Computed values

PET-OMat-S (machine-learned potential) run on Hf₃NbO₈ (P4̄m2), biaxially strained by -0.75% in the (001) plane finished: volume = 11.0 Å³ per atom
DFT-r2SCAN run on Pb2ZnSTe2 (I4/mmm) finished: hole mass (harmonic mean over directions) = 0.171 m_e
optB88-vdW run on VSnNbS₆ (R3) finished: magnetic moment = 0.08 μB per atom
MS-B86bl run on Sc6SnGeN (F-43m) finished: formation energy = -0.78 eV per atom
DFT-r2SCAN run on WPt₅ (P4/mmm) finished: formation energy = -0.15 eV per atom
DFT-PBE run on ScMnCo (Amm2) finished: formation energy = -0.25 eV per atom
PET-MAD-S 1.6 (machine-learned potential) run on TaRh₃B (Pm3̄m) finished: volume = 13.5 Å³ per atom
DFT-r2SCAN run on Ca8Ni3Pt (Pm), -1.6% uniaxial strain along [001] finished: density of states within about 0.4 eV of the Fermi level = 0.702 states/eV per atom, energy relative to the unstrained cell = 0.996 meV/atom, uniaxial stress, positive in tension = -0.652 GPa
DFT-HSE06 run on TiRu₂Ga (Fm3̄m), in the TiCo₂Ga lattice finished: density of states within about 0.2 eV of the Fermi level = 0.584 states/eV per atom, mean Fermi velocity = 4.740 10⁵ m/s
DFT (LDA) run on RbAg2AuS2 (C2/c) finished: hole mass (harmonic mean over directions) = 0.518 m_e
vdW-DF2 run on PdCo₂PtGe₂ (Amm2), pressurized to 4.5 GPa finished: density of states within about 0.4 eV of the Fermi level = 0.681 states/eV per atom, largest spin moment on one atom = 1.075 μB
r²SCAN+rVV10 run on MoPt2S6 (C2/m), on the lattice of MoPt2Se6 finished: mean distance to the nearest neighbour = 2.436 Å, mean distance from the S site to its 3 nearest neighbours = 2.457 Å
vdW-DF2 run on diarsenic trioxide (R3m) (remark: doubtful: it relaxed to a cell whose proportions differ from the given one's by over 8%) finished: volume = 19.0 Å³ per atom; vs experiment: As2O3 (P21/c): volume = 15.41 Å³/atom (diffraction)
DFT-PBEsol run on V₄MnIr₅ (P4/mmm) finished: density of states within about 0.2 eV of the Fermi level = 1.062 states/eV per atom, spin polarisation near the Fermi level = 1.85 %, largest spin moment on one atom = 1.083 μB
PET-OMat-S+D3(BJ) (machine-learned potential) run on H₄CuO₂Cl₂ (Pmna), pressurized to 7.5 GPa finished: volume = 9.8 Å³ per atom; vs experiment: H4CuO2Cl2 (Pmna) at ambient pressure: volume = 12.34 Å³/atom (diffraction)
DFT-r2SCAN run on Al₆AsP₅ (Cm), +1% axial strain in the [001] direction finished: hole mass (harmonic mean over directions) = 0.359 m_e, energy relative to the unstrained cell = 0.845 meV/atom, uniaxial stress, positive in tension = 1.325 GPa